PtSe2Te2V (#8), spin-parallel state
functional: DFT-LDA
net magnetization: 0.12 Bohr magnetons per atom

CoGeO3 (#155)
functional: GGA-PBEsol
net magnetization: 0.60 Bohr magnetons per atom

RbNaMoF6 (P312)
functional: vdW-DF2
net magnetization: 0.22 Bohr magnetons per atom

Fe3Zn (R-3m)
functional: r²SCAN
net magnetization: 1.90 Bohr magnetons per atom

Cr3Hf2N6Nb (#156)
functional: DFT-LDA
net magnetization: 0.55 Bohr magnetons per atom

AgCo4Ni3 (P3m1), -2.25% biaxial strain in the (0001) plane
functional: r²SCAN
net magnetization: 1.12 Bohr magnetons per atom

C4H12F2CuN20 (#104)
functional: PBEsol+D3(BJ)
net magnetization: 0.03 Bohr magnetons per atom

Fe3Hf4Mn (#123), 2 GPa
functional: GGA-PBEsol
net magnetization: 0.00 Bohr magnetons per atom

Co4NiRh (#187)
functional: vdW-DF
net magnetization: 1.30 Bohr magnetons per atom

Cl4Li2Mn (#82)
functional: GGA-PBEsol
net magnetization: 0.71 Bohr magnetons per atom

FeCo2Sn (P4/mmm), +1.6% biaxial strain in the (001) plane
functional: PBEsol+SOC
net magnetization: 1.34 Bohr magnetons per atom
experiment: FeCo2Sn (Fm-3m): saturation moment per atom 1.295 μB (film, 5 K, magnetometry)

Al6Co4IrNi (#99)
functional: HSE
net magnetization: 0.25 Bohr magnetons per atom

Co2Pt3 (#65)
functional: r²SCAN
net magnetization: 1.06 Bohr magnetons per atom

MnNiS2O8 (P-3m1)
functional: mTASK
net magnetization: 0.58 Bohr magnetons per atom

IrMnZr (#74)
functional: BLYP
net magnetization: 0.00 Bohr magnetons per atom

NaSe2Tb (#166), -1.5% (11-20) biaxial strain
functional: EV93
net magnetization: 1.50 Bohr magnetons per atom